Computed values

| compound | space group | system | theory | remark | electron affinity [eV] | expt. |
|---|---|---|---|---|---|---|
| (010)-oriented MnGa2O4 surface | C2/m, #12 | 4.5 Å thick layer | DFT (r2SCAN) | not the ground state | 3.66 | - |
| (010)-oriented Sc2Se3 surface | P2_1/m, #11 | 3.8 Å thick layer | r²SCAN+D3(BJ)-ATM | - | 4.17 | - |
| SrTiO3 | P21/m | (010) surface, 7.7 Å film | hybrid DFT (HSE06) | - | 1.09 | SrTiO3 (perovskite, Pm-3m): electron affinity = 4.1 eV (single crystal) |
| (100)-oriented Hg2SnSiAs4 surface | I-4, #82 | 6.0 Å thick layer | DFT (r2SCAN) | - | 3.97 | - |
| AsP | P3m1 | sheet, 1 layer | HISS | doubtful: this k-mesh is coarse for a metal | 3.98 | - |
| (010)-oriented LaO2 surface | C2/m, #12 | 10.2 Å thick layer | DFT (LDA) | - | 1.39 | - |
| ZrTi3Se8 | - | sheet | DFT (r2SCAN) | - | 5.45 | - |
| CsYMnBr6 | P312 | (11-20) surface, 14.0 Å film | DFT (PBEsol) | - | 3.79 | - |
| RbLiPdF6 | P312 | (11-20) surface, 5.2 Å film | BEEF-vdW | - | 6.92 | - |
| (100)-oriented In2AlAs3 surface | C2, #5 | 18.9 Å thick layer | HSE12 | - | 3.87 | - |
| (100)-oriented CsYbI3 surface | Pnma, #62 | 8.6 Å thick layer | BEEF-vdW | 4f levels left out | 2.86 | - |
| In3GaTe2Se2 | - | 2D sheet | DFT (r2SCAN) | doubtful | 4.38 | - |
| K2HgCl4 | C2/m | (001) surface, 13.8 Å film | hybrid DFT (HSE06) | - | 2.69 | - |
| Ga2SeS | R3m, #160 | 2D sheet, number of layers: 1 | rev-vdW-DF2 | doubtful | 3.98 | - |
| CaYIr | - | thin film exposing the (110) face, film thickness ~7 Å | SCAN+rVV10 | - | 3.13 | - |
| (010)-oriented MgPb3S3Se surface | Cm, #8 | 8.2 Å thick layer | r²SCAN+rVV10 | - | 3.21 | - |